## TaCo$_{4}$Ga$_{3}$ [I4/mmm], (100) face, thickness t = 4.1 Å
r2SCAN+rVV10 results
surface energy σ: 2.18 J/m²

## MgAl$_{2}$SnO$_{6}$ [R3]
OFR2 results
E$_{f}$: -2.60 eV per atom

## ScAl$_{2}$ [Cmmm], neutral H interstitial, supercell of 72 atoms, under aluminum-rich conditions
DFT-HSE06 results
remark: doubtful: it includes the strain energy of another functional's geometry
energy of formation: 0.31 eV

## MoFe4Pt [F-43m], Pb substituting for Mo, 1 in 4
SevenNet-0 (machine-learned potential) results
substitution energy: 2.71 eV

## CsNa2TaSe3S [Cm]
MACE-MPA-0 (machine-learned potential) results
polycrystalline shear modulus in the Voigt-Reuss-Hill approximation: 7.93 GPa
E$_{VRH}$: 20.72 GPa
largest normal-mode wavenumber at the simulation cell's Brillouin-zone center: 402.2 cm⁻¹
E$_{mix}$ (ref. CsNa$_{2}$TaS$_{4}$ and CsNa$_{2}$TaSe$_{4}$, both I$\bar{4}$2m): -6.866 meV per atom
Poisson's ratio ν$_{H}$ in the Hill approximation: 0.307
polycrystalline longitudinal elastic wave velocity v$_{l}$: 2.709 km/s

## Ni$_{2}$Ge$_{3}$O$_{8}$ [C2/m], (110) face, thickness t = 14.6 Å
r2SCAN+rVV10 results
conduction band minimum below the vacuum level: 4.84 eV

## Hf$_{4}$SnC$_{2}$Bi [P$\bar{6}$m2], neutral Bi-on-Sn antisite, 32-atom simulation cell, with respect to the elemental phases
DFT-PBEsol results
energy of formation: 0.68 eV

## TaNbNi$_{4}$Cu$_{2}$ [Pmm2]
DFT-PBEsol results
density of states within about 0.4 eV of the Fermi energy: 0.603 states/eV per atom
E$_{mix}$ (ref. NbNi$_{2}$Cu and TaNi$_{2}$Cu, both Pmmn): 0.093 meV per atom

## Cs$_{2}$PdBi$_{2}$ [Cmcm], (010) face, thickness t = 15.1 Å
r2SCAN+D3(BJ) results
theoretical band gap: 0.72 eV

## Sc$_{3}$Mn$_{2}$PdGe$_{3}$ [Amm2]
DFT-PBEsol results
remark: not the ground state
lowest zone-centre optic mode frequency (negative when imaginary): 98.59 cm⁻¹

## ordered Hf$_{0.5}$Zr$_{1.5}$Ni$_{3}$ [Cm]
DFT-r2SCAN results
E$_{f}$: -0.38 eV per atom

## MgAgCu$_{2}$ [I$\bar{4}$m2]
DFT-PBEsol results
density of states within about 0.2 eV of the Fermi energy: 0.300 states/eV per atom
average v$_{F}$: 11.21 10⁵ m/s
polycrystalline shear modulus in the Voigt-Reuss-Hill approximation: 30.99 GPa
E$_{VRH}$: 84.80 GPa
single-crystal elastic constant C11: 120.0 GPa
single-crystal elastic constant C12: 106.7 GPa

## RhNi$_{2}$Al$_{3}$ [P4/mmm], (110) face, thickness t = 12.3 Å
DFT-r2SCAN results
E$_{vac}$ − E$_{F}$: 4.88 eV

## In5P2As3 [F222], Se substituting for As (site 2 of 2), 1 in 9
vdW-DF2 results
substitution energy: -0.29 eV

## monoclinic Pd3SeSTe4 [Cm, #8], Sb-on-Te substitution (SbTe) (site 1 of 4), sublattice concentration 1/12
DFT-r2SCAN results
density of states within about 0.4 eV of the Fermi energy: 0.427 states/eV per atom

## Y$_{3}$PdAl$_{5}$ [P31m]
TPSS results
density of states within about 0.4 eV of the Fermi energy: 0.348 states/eV per atom

## CuAl2-type iron digermanide, (100) face, thickness t = 8.7 Å
DFT-HSE06 results
theoretical band gap: 0.00 eV
measured: bulk FeGe2 (I4/mcm): band gap = 0 eV (metallic, no gap)

## KLi$_{2}$NiO$_{2}$ [I4/mmm]
DFT-PBEsol results
magnetization M: 0.17 μB per atom

## PtCuAl$_{6}$ [Pmmm], Si-on-Al substitution (site 1 of 3), site fraction 1/24
PET-OMat-S (machine-learned potential) results
substitution energy: 0.34 eV

## Mn$_{3}$FeNi$_{2}$ [P4/mmm], (110) face, thickness t = 6.0 Å
DFT-r2SCAN results
magnetization M: 2.68 μB per atom

## ScZrNi$_{2}$ [Fm$\bar{3}$m]
DFT-HSE06 results
remark: doubtful: it includes the strain energy of another functional's geometry
E$_{f}$: -0.42 eV per atom

## V2RhC [P63/mmc], (11-20) surface, 7.1 Å film
DFT-r2SCAN results
surface energy σ: 2.95 J/m²

## CaPt$_{4}$Ga$_{6}$ [P$\bar{6}$m2], Pd-on-Pt substitution (10-fold site), site fraction 1/12
r2SCAN+rVV10 results
density of states within about 0.4 eV of the Fermi energy: 0.353 states/eV per atom

## Mg2HgS3 [Fdd2], (010) surface, 12.1 Å film
SCAN+rVV10 results
E$_{vac}$ − E$_{VBM}$: 6.53 eV